formula & space group & system & theory & remark & volume [Å³/atom] & experimental value \\
\hline
AgCuIn2Se4 & I-4 & - & MACE-MPA-0 (machine-learned potential) & - & 27.2 & - \\
monoclinic HgSbO₂I & P2₁/m & - & DFT-PBEsol & - & 22.7 & - \\
monoclinic Ga₂AsN & Cm & - & DFT (r2SCAN) & - & 16.2 & - \\
cubic CaAgAs & F4̄3m & - & hybrid DFT (HSE06) & - & 23.3 & CaAgAs (P-62m): volume = 21.32 Å³/atom (diffraction) \\
Mg2ZnN2 & I4/mmm & at 4 GPa & DFT (r2SCAN) & - & 11.5 & - \\
tetragonal MoMnFeAl & P4mm & - & MS1 & - & 12.5 & - \\
rhombohedral Sc₂SbS & R3̄m & - & DFT-PBEsol & - & 20.4 & - \\
TlCd2BO3BrCl & R3 & - & hybrid DFT (HSE06) & - & 26.2 & - \\
tetragonal Fr₄Na₄Te₃Se & I4mm & +1% uniaxial strain along [110] & hybrid DFT (HSE06) & - & 40.4 & - \\
rhombohedral Ba₃Sb₂O₈ & R3̄m & -2.4% biaxial strain in the (0001) plane & r2SCAN+rVV10 & - & 16.7 & - \\
orthorhombic SrHfO₃ & Cmcm & -2% biaxial strain in the (001) plane & DFT-PBEsol & - & 13.2 & - \\
trigonal InAl₃P₃As & P3m1 & - & DFT-PBEsol & - & 22.2 & - \\
orthorhombic NaSe₃ & Imm2 & - & DFT-PBEsol & - & 24.8 & - \\
orthorhombic HfZr₂TiN₄ & Cmmm & - & DFT-PBEsol & - & 11.2 & - \\
Mo6B3C & Amm2 & -1.5% biaxial strain in the (001) plane & DFT (LDA) & - & 10.7 & - \\
monoclinic Cu₂HgSnSTe₃ & Cm & - & hybrid DFT (HSE06) & - & 28.0 & - \\
rock-salt GaN & - & +3% biaxial strain in the (110) plane & DFT (r2SCAN) & - & 9.8 & unstrained GaN (P63mc): volume = 11.52 Å³/atom (diffraction) \\
tetragonal CaCuO₂ & P4/mmm & +2% uniaxial strain along [100] & rev-vdW-DF2 & - & 12.1 & - \\
rhombohedral PbBrI & R3̄m & -2% biaxial strain in the (0001) plane & rVV10 & - & 38.4 & - \\
SnBi4Se7 & P-3m1 & - & rVV10 & - & 29.7 & - \\
Ag2ZnSiS4 & Pc & -2% uniaxial strain along [001] & DFT (r2SCAN) & - & 20.7 & - \\
cubic HfCo₃ & Pm3̄m & - & DFT-PBEsol & - & 12.4 & - \\
YRh2B2C & I4/mmm & - & r2SCAN-L & - & 12.4 & - \\
HfSi2GeO8 & Cmm2 & at 4.5 GPa & r2SCAN-L & - & 9.2 & - \\
orthorhombic In₄S₄TeSe & Imm2 & - & DFT (r2SCAN) & - & 31.7 & - \\
Hf2Ti2As & P-3m1 & - & DFT-PBEsol & - & 19.2 & - \\
trigonal HfZrTiS₆ & P3m1 & +0.75% uniaxial strain along [11-20] & r2SCAN+D3(BJ) & doubtful & 21.5 & - \\
zinc-blende BP & - & +2% uniaxial strain along [110] & GFN1-xTB (tight binding) & - & 12.1 & unstrained BP (F-43m): volume = 11.77 Å³/atom (diffraction) \\
Mg2STe & I-42d & - & DFT-PBEsol & - & 27.4 & - \\
cubic ZrVRu₂ & Fm3̄m & - & DFT (r2SCAN) & - & 15.3 & - \\
Y4AlGaN6 & C2/m & - & PET-OMat-S (machine-learned potential) & - & 13.1 & - \\
HfNi6Sn & P-6m2 & - & hybrid DFT (HSE06) & - & 12.5 & - \\